Calculated properties

Experimentally, CuSeO3 (Pnma) has a saturation moment per atom of 0.16 μB (powder, SQUID magnetometry in 1 T). Calculations on copper selenite (P-1) with HSE06+D3(BJ) (remark: not the ground state) yield a net spin moment of 0.20 Bohr magnetons per atom.

Calculations on In2ZrF6 (P-3m1) with DFT (LDA) yield an average volume per atom of 16.2 Å^3/atom.

Calculations on K2LiSb (R3m) with DFT-HSE06 yield a min. optical phonon freq. at Γ (imag. as negative) of 87.27 cm⁻¹.

Measurements on SiC (P3m1) find a = 3.079, c = 25.183 Å (diffraction). Measurements on SiC (phase not stated) find a density of 3.2 g/cm³ (fiber). Calculations on 10H-silicon carbide (P3m1) with DFT-r2SCAN yield a unit-cell edge length a of 3.078 angstrom, a c-axis length of 25.18 angstrom, a crystal density of 3.222 g/cm3, a mean nearest-neighbour distance of 1.885 angstrom, a shortest Si–X distance (X in the first shell) of 1.884 angstrom and a longest center-to-vertex distance in the Si coordination polyhedron of 1.894 angstrom.